DFT results

formula  symmetry  system  functional  remark  calculated band gap [eV]  experiment
Rb₂PdI₆  Fm3̄m  -  WC  -  0.00  -
HfSnS₄  Imma  -  PBE0@PBE  -  1.69  -
zinc blende GeC  -  +2% biaxial strain in the (001) plane  GW (G₀W₀@PBE)  -  1.88  -
double perovskite Ca₂TiSiO₆  -  -  HSE06  -  4.08  -
PtPdSi  I-4m2  -  rSCAN  -  0.00  -
NaSb  P4/mmm  on the lattice of NaBi  LDA+SOC  -  0.00  unstrained NaSb (P21/c): band gap = 0.82 eV
Ba₂ZrTaO₆  P4/mmm  -1% uniaxial strain along [100]  PBEsol  -  0.00  -
TiCrCSi  R3m  -3% uniaxial strain along [0001]  PBEsol  -  0.00  -
chalcopyrite CuGaSe₂  -  -  PBEsol0  -  1.90  band gap = 1.6 eV
InVP₂Br₂  P6̄m2  +1% biaxial strain in the (0001) plane  PBE+D3(BJ)  -  0.00  -
ordered Cd₀.₇₅Hg₀.₂₅Se  P3m1  -  B3PW91  -  1.16  -
FeTa2O6  P42/mnm  spins ferromagnetic  r2SCAN  -  0.69  -
TaSSe  -  freestanding sheet, on the lattice of MoSSe  PBEsol  -  0.00  -
Ti₃Ta₃C₄Si₂  P3m1  +0.8% biaxial strain in the (0001) plane  PBE  -  0.00  -
ordered Al₀.₂₅Ga₀.₇₅Sb  P3m1  at 2 GPa  PBE  doubtful: the gap is so narrow that the bands may be crossed or inverted  0.12  -
β-LiAsSe₂  -  -  r2SCAN  -  0.54  band gap = 1.11 eV (powder)
CoPd₂Ni  P2/m  -  optB88-vdW  -  0.00  -
CdI2-type NiO₂  -  -  GW (G₀W₀@PBE)  -  1.52  -
ordered Mg₀.₄Zn₀.₆O  R3m  -0.75% biaxial strain in the (11-20) plane  PBEsol  -  1.16  Mg0.4Zn0.6O (alloy, wurtzite, P63mc): optical gap = 4.35 eV (film, 298 K, direct-gap plot, excitonic edge, barrier layer, optical transmittance)
Ni₃In₂Bi₂  C2/m  +4.5% biaxial strain in the (100) plane, other dimensions held  r2SCAN  -  0.00  -
ordered Ga₂.₅Al₀.₅N₂As  P3m1  -  HSE03  -  0.00  -
Ru2Co2PdSi10  R3m  -  PBEsol  -  0.00  -
PtPdGe₂  P2₁/m  +3% uniaxial strain along [010]  PBEsol  -  0.00  -
Cs₃Bi  Fm3̄m  -  r2SCAN  -  0.81  band gap = 0.55 eV (β)